Q: What does SevenNet-l3i5 (machine-learned potential) give for WTiCN (space group P-3m1) (-0.75% biaxial strain in the (0001) plane)?
A: The mean atomic volume is 10 Å³ per atom.

Task: estimate the PBEsol+U result for monoclinic HfSe2O6 (space group P21/c).
Answer: theoretical minimum direct band gap 4.145 eV

Q: What does vdW-DF2 give for orthorhombic Mn2LiNaS4 (space group Pmm2) (remark: not the ground state)?
A: The electronic density of states near the Fermi level (within about 0.2 eV) is 0.423 states/eV per atom, the spin polarization near the Fermi level is 74.05 % and the maximum spin magnetic moment on a single atom is 3.851 μ_B.

Q: What does DFT (PBEsol) give for tetragonal NiCo5Fe2 (space group P4/mmm) (ε_[001] = +2%, uniaxial)?
A: The mean strain normal to the load axis is -0.634 %.

Q: What does vdW-DF-C09 give for tetragonal ordered MgS0.2Te0.8 (space group I4/mmm)?
A: The E_f is -1.0 eV/atom.

Q: What does r2SCAN meta-GGA give for monoclinic Sn2GeSiO8 (space group C2/m)?
A: The hole effective mass m_h* harmonically averaged over directions is 1.392 m₀.

Q: What does optB88-vdW give for monoclinic Ge6SSe2Te3 (space group C2) (remark: doubtful: the gap is so narrow that the bands may be inverted)?
A: The electron band mass is 0.14 m₀.

Q: What does DFT (PBE) give for R-phase FeBiO3 (remark: not the ground state)?
A: The electronic density of states near the Fermi level (within about 0.2 eV) is 0.603 states/eV per atom, the spin polarization near the Fermi level is -56.85 %, the maximum spin magnetic moment on a single atom is 3.358 μ_B and the total-energy difference E − E_Pnma is 2.60 meV/atom.
In the lab, FeBiO3 (R3c) shows an ordered moment of 3.9 μB (for Fe, give or take 0.2, including the spin that spreads onto neighbouring oxygen, at 5 K, by inelastic neutron scattering, on a single crystal).

Q: What does DFT (PBE) give for trigonal Sn2GeSe3 (space group P-3m1)?
A: The E_f is -0.4 eV/atom.

Q: What does LDA+U give for DyPtBi (space group F-43m)?
A: The electronic density of states near the Fermi level (within about 0.2 eV) is 2.500 states/eV per atom, the mean Fermi velocity ⟨v_F⟩ is 0.425 10⁵ m/s, the spin polarization near the Fermi level is -95.68 % and the maximum spin magnetic moment on a single atom is 4.837 μ_B.

Q: What does vdW-DF-C09 give for NiSi2 (space group Fm-3m) (-1.5% biaxial strain in the (111) plane)?
A: The mean atomic volume is 13 Å³ per atom.
In the lab, unstrained NiSi2 (Fm-3m) shows a volume of 13.17 Å³/atom (diffraction).

Q: What does PET-OMAD-S+D3(BJ) (machine-learned potential) give for rhombohedral ordered Ga0.5Al0.5Sb (space group R3m) (-3% (0001) biaxial strain)?
A: The mean atomic volume is 27 Å³ per atom.